Simulation summary

When vanadium replacing Nb in Hf2Zr3NbN6 (space group P3m1) (substitution level 1/4) is calculated with r2SCAN, the DOS near EF (about ±0.4 eV) is 0.280 states/eV per atom.

When MgMn6Ge6 (space group P6/mmm) is calculated with LDA, the DOS near EF (about ±0.4 eV) is 0.766 states/eV per atom, the degree of spin polarisation around EF is 5.94 % and the largest atomic spin magnetic moment is 1.885 Bohr magnetons. Experimentally, it has an ordered moment of 2.02 μB (for Mn, 1.4 K, neutron powder diffraction).

We ran PBEsol on Ge3C(100) surface (space group P-4m2) (12.7 Å thick film) and found that its WF is 4.44 eV.

We ran PBE on NbGaC2(11-20) surface (space group P-3m1) (7.0 Å thick film) and found that its DOS near EF (about ±0.2 eV) is 0.252 states/eV per atom.